First-principles data

compound; symmetry; functional; remark; result
Cs3K(TeO3)2; P-1; r2SCAN+rVV10; -; "mass per unit volume 4.70 g cm⁻³; signed distance to the hull of all other phases (positive above) 13 meV/atom; cohesion energy 3.77 eV per atom"
Li6BaCa3P2N8; P-3m1; an estimate of Ce³⁺'s light (r2SCAN+U ΔSCF and a learned potential's force constants, scaled to measurement); in a strongly distorted host; estimated Ce³⁺ 5d–4f photoluminescence (PL) energy 0.87 eV
Sr21B6N20; P1; DFT-r2SCAN; -; net magnetic moment μ 0.00 Bohr magnetons per atom
Y5Ni10Cu2; Imm2; DFT-r2SCAN; -; "mass per unit volume 7.25 g cm⁻³; signed distance to the hull of all other phases (positive above) 51 meV/atom; cohesion energy 4.69 eV per atom; density of states at the Fermi level 0.47 per eV per atom"
LiMgCdGaO4; P2/m; DFT-r2SCAN; -; mean atomic volume 10.2 Å³ per atom
CaY4Mg3Al4Hf4O24; I-4; an estimate of Ce³⁺'s light (PBEsol ΔSCF and a learned potential's force constants, scaled to measurement); -; estimated Ce³⁺ 5d–4f photoluminescence (PL) energy 3.02 eV
HfNb8WC8H2; Cm; DFT-r2SCAN; -; net magnetic moment μ 0.00 Bohr magnetons per atom
La2Ce2O7 (lanthanum cerate); Fd-3m; DFT-r2SCAN; -; "mass per unit volume 6.36 g cm⁻³; signed distance to the hull of all other phases (positive above) 15 meV/atom; cohesion energy 6.93 eV per atom"